We ran DFT (r2SCAN) on Ni7AlAs2 [I4/mmm] and found that its reflectance (λ = 450 nm) is 50 %, its reflectance (λ = 550 nm) is 62 %, its reflectance (λ = 633 nm) is 65 % and its reflectance (λ = 650 nm) is 65 %.

When C6H11ClNO2Rh [P-1] is calculated with r²SCAN+rVV10, the Pugh's ratio B/G is 2.92, the longitudinal elastic wave velocity (v_l) is 2.77 km s⁻¹, the transverse sound velocity is 1.34 km s⁻¹, the Debye sound velocity v_D is 1.51 km s⁻¹, the Θ_D is 206 K and the minimum lattice thermal conductivity is 0.64 W/m·K.

We ran DFT (r2SCAN) on Sc2TaC2 [C2/c] and found that its calculated band gap with SOC is 0.00 eV.

When chopinite Mg3(PO4)2 is calculated with DFT (r2SCAN), the bulk modulus K is 93 GPa. Experimentally, Mg3(PO4)2 (P21/c) has a bulk modulus of 81.6 GPa (chopinite (Mg-sarcopside), Mg3(PO4)2-II, powder, 300 K, synchrotron energy-dispersive XRD).

We ran DFT (r2SCAN) on La8CoRhIr2 [P2/m] and found that its average Bader volume of La is 31.1 Å^3, its average Bader volume of Co is 30.4 Å^3, its average Bader volume of Rh is 37.5 Å^3 and its average Bader volume of Ir is 38.6 Å^3.

When La3RhIn3Ge2 [P-62m] is calculated with DFT (r2SCAN), the interband contribution to ε_2 at 0.5 eV is 9.7, the interband contribution to ε_2 at 0.75 eV is 14, the interband contribution to ε_2 at 1 eV is 19, the interband contribution to ε_2 at 1.25 eV is 23, the interband contribution to ε_2 at 1.5 eV is 31 and the interband contribution to ε_2 at 2 eV is 26.

When Gd-155 Moessbauer spectrometry of FrGdZnPo3 [Cmcm] is calculated with r²SCAN+rVV10, the gadolinium isomer shift δ_IS (rel. to source in SmPd3 matrix) is 0.54 mm/s, the Gd quadrupole coupling constant is 2.04 mm/s, the electric field gradient (EFG) V_zz at gadolinium nuclei is 4.64 ×10²¹ V/m² and the quadrupole asymmetry parameter for gadolinium is 0.36.

We ran DFT (r2SCAN) on SrNb6Sn6 [P6/mmm] and found that its E_form is -0.3 eV/atom.

We ran r²SCAN+U+rVV10 on CsFe2AuBr8 [C2/m] and found that its Fe spin moment magnitude (with SOC) is 3.85 Bohr magnetons.

We ran DFT (r2SCAN) on Sr2Au3Zn5 [Ibam] and found that its interband contribution to ε_2 at 0.5 eV is 91, its interband contribution to ε_2 at 0.75 eV is 51, its interband contribution to ε_2 at 1 eV is 34, its interband contribution to ε_2 at 1.25 eV is 29, its interband contribution to ε_2 at 1.5 eV is 23 and its interband contribution to ε_2 at 2 eV is 15.

We ran hybrid DFT (HSE06) on ScPuS3 [Pnma] and found that its calculated bandgap energy is 2.3 eV.

When KBC4N4 [I41/a] is calculated with hybrid DFT (HSE06), the calculated E_g (direct) is 7.89 eV and the calculated band gap with SOC is 7.85 eV.

We ran r²SCAN+rVV10 on CsLiHfSe3 [Cmcm] and found that its distance between the nearest lithium and selenium atoms is 2.43 Å, its distance between the nearest hafnium and selenium atoms is 2.70 Å and its distance between the nearest cesium and selenium atoms is 3.57 Å.

When RbFeTeO6 [P312] is calculated with r²SCAN+U, the magnetization is 0.25 T.

When BaMg2IrGa [P4/mmm] is calculated with DFT (r2SCAN), the volume dependence of the magnetic moment, ∂ln m/∂ln V is 1.53 and the bulk modulus is 60.6 GPa.

When ScMg8Pd6 [R-3] is calculated with DFT (r2SCAN), the ε_1 at 633 nm is -12 and the Im(ε) at 633 nm is 11.